Calculated properties

With HSE06 hybrid DFT, we obtain for Se substituting for P in Ti4P3 [I-43d] (1 in 12) a substitutional energy of 0.88 eV. Calculations on TiMnRh2 [P4/mmm] with r2SCAN meta-GGA (remark: doubtful: it includes the strain energy of another functional's geometry) yield an enthalpy of formation of -0.75 eV atom⁻¹. With HSEsol, we obtain for the beta-PbO2(110) surface [P42/mnm, No. 136] (10.6 Å film) a calculated electronic band gap of 0.65 eV. As measured, bulk PbO2 (β, P42/mnm) has an optical gap of 1.7 eV. Calculations on TaNi5 [F-43m, No. 216] with PBEsol+SOC yield a DOS near EF (about ±0.4 eV) of 0.941 states/eV per atom. Calculations on Ta4RhCo [P4/mcc, No. 124] with r²SCAN+rVV10 yield a DOS near EF (about ±0.4 eV) of 0.786 states/eV per atom. With HSEsol, we obtain for In_Si in Mg2SiO4 [P-3m1, No. 164] (12.5% In) (remark: doubtful: the cell isn't fully relaxed) a calculated max. energy gap near EF of 4.053 eV, a calculated E_gap (HOMO-LUMO) of 1.861 eV, a total magnetization of the cell of 1 μB and a largest single-site spin moment (m_max) of 0.830 μB. In experiments on undoped Mg2SiO4 (forsterite, Pnma), the band gap is 8.7 eV (300 K, normal-incidence specular reflectance). With r2SCAN meta-GGA, we obtain for a neutral Sb-on-Ga antisite (site 2 of 6) in InGa6As4Sb3 [P1] (28-atom cell, from the pure elements) a ΔEf of 2.24 eV. Calculations on the Y2ScAu(100) surface [Imm2, No. 44] (7.1 Å film) with DFT (PBEsol) yield a vacuum work function of 3.17 eV. Calculations on Cd3Zn3S2Se4 [Pm] with revPBE0 yield a calculated electronic band gap of 2.50 eV. Calculations on SrCa2NSb [P4/mmm, No. 123] with DFT (PBEsol) yield an elastic modulus C44 of 42.22 GPa, a polycrystalline Poisson's ratio ν (Hill average) of 0.174, an isotropic aggregate VP of 5.370 km/s, a S-wave velocity of the polycrystalline material of 3.374 km/s and an elastic Debye temperature θD of 384.3 K. With DFT (PBEsol), we obtain for Cd_Ag in Sr5PtAg2 [C2/c, No. 15] (25% Cd) a DOS near EF (about ±0.4 eV) of 0.625 states/eV per atom. With r2SCAN meta-GGA, we obtain for a slab cut parallel to the (100) plane of CePd2Si2 (about 8 Å thick, with Ca for the outermost Ce) a total magnetic moment per atom of 0.06 Bohr magnetons per atom. Calculations on LaYMg5Cd [P4/mmm, No. 123] with DFT (PBEsol) yield a DOS near EF (about ±0.4 eV) of 0.463 states/eV per atom, a GH of 27.44 GPa, an aggregate Young's modulus Y (VRH) of 67.94 GPa, an elastic modulus C11 of 87.43 GPa, an elastic modulus C12 of 9.73 GPa and an elastic modulus C13 of 32.56 GPa. With r²SCAN+SOC, we obtain for the (100) surface of Cs2YbCl4 [I4/mmm] (10.6 Å film) (remark: doubtful: it includes the strain energy of another functional's geometry) a surface formation energy of 0.20 J/m². With HSE06 hybrid DFT, we obtain for S_Cl in CsClF2 [C2/m, No. 12] (1 in 8) a substitutional energy of 0.70 eV. With r2SCAN meta-GGA, we obtain for ZrTiNb2Mn8 [P3m1, No. 156] (remark: doubtful: the cells may be in different spin or electronic states, so their differences needn't come from the stated change) a cell volume per atom of 13.1 Å³ per atom. Calculations on a slab cut parallel to the (10-11) plane of Ta2W3Mo2 (about 11 Å thick (on the ordered crystal's own axes), with Al for the outermost Ta) with r2SCAN meta-GGA yield a DOS near EF (about ±0.2 eV) of 0.556 states/eV per atom. With DFT (PBEsol), we obtain for Co2Cu3NiAl6 [Pm, No. 6] a cell volume per atom of 12.1 Å³ per atom. With HSE06 hybrid DFT, we obtain for TiAl [R-3m] a calculated electronic band gap of 0.00 eV. Measurements on TiAl (P4/mmm) find a band gap of 0 eV (metallic, no gap). Calculations on As_S in Ba2SH2 [P-3m1, No. 164] (1 in 6) with DFT (PBEsol) yield a substitutional energy of 3.33 eV. Calculations on RuIrO4 [I41md, No. 109] with DFT (PBEsol) yield a DOS near EF (about ±0.4 eV) of 0.483 states/eV per atom, a GH of 103.8 GPa, an aggregate Young's modulus Y (VRH) of 278.5 GPa, an elastic modulus C11 of 534.9 GPa, an elastic modulus C12 of 70.21 GPa and an elastic modulus C13 of 212.6 GPa. Calculations on Ga3NPAs [Imm2] with DFT (PBEsol) (remark: without LO-TO splitting) yield a highest phonon wavenumber at q = 0 (without LO–TO splitting) of 456 cm-1. With HSE06 hybrid DFT, we obtain for the Ti2Ta2Ru3Cu(11-20) surface [R3m, No. 160] (4.4 Å film) a DOS near EF (about ±0.2 eV) of 0.749 states/eV per atom. With HSE06 hybrid DFT, we obtain for Mg_Sc (8-fold site) in YSc4Ir5 [P4/mmm, No. 123] (1 in 16) a calculated E_gap (HOMO-LUMO) of 0.000 eV. Calculations on Ti_Cr^0 in TiCrN [P4/nmm, No. 129] (24-atom cell, from the pure elements) with r²SCAN+rVV10 yield a ΔEf of -0.24 eV. Calculations on the NiAuSn2(010) surface [Pmmn, No. 59] (9.0 Å film) with r²SCAN+rVV10 yield a vacuum work function of 4.61 eV. Calculations on AgAlTe2 [P-4m2, No. 115] with r2SCAN meta-GGA yield a GH of 16.95 GPa, an aggregate Young's modulus Y (VRH) of 45.48 GPa, an elastic modulus C11 of 78.50 GPa, an elastic modulus C12 of 25.24 GPa, an elastic modulus C13 of 39.79 GPa and an elastic modulus C33 of 65.21 GPa. Calculations on Pb4Sn2Mg2Te3S5 [P1, No. 1] with PET-OMAD-S (machine-learned potential) yield a cell volume per atom of 26.9 Å³ per atom. Calculations on Ge_Si in NbNi9Si2 [P4/mmm, No. 123] (1 in 8) with N12 yield a substitutional energy of 0.55 eV. Calculations on Pd2SnPbF12 [R-3m, No. 166] with DFT (PBEsol) yield an electron effective mass m* of 0.59 mₑ. With MACE-MPA-0+D3(BJ) (machine-learned potential), we obtain for RuInI6 [C2, No. 5] a GH of 7.90 GPa, an aggregate Young's modulus Y (VRH) of 19.60 GPa and a polycrystalline Poisson's ratio ν (Hill average) of 0.241. Calculations on Ag_Cu (site 1 of 4) in zeta-Cu10Sn3 [P63/m, No. 176] (1 in 20) with r2SCAN meta-GGA yield a unit-cell edge length a of 7.333 angstrom, a lattice parameter c of 7.877 angstrom, a mean distance between the dopant and its 6 nearest neighbours of 2.682 angstrom and a volume change per atom of 1.824 %.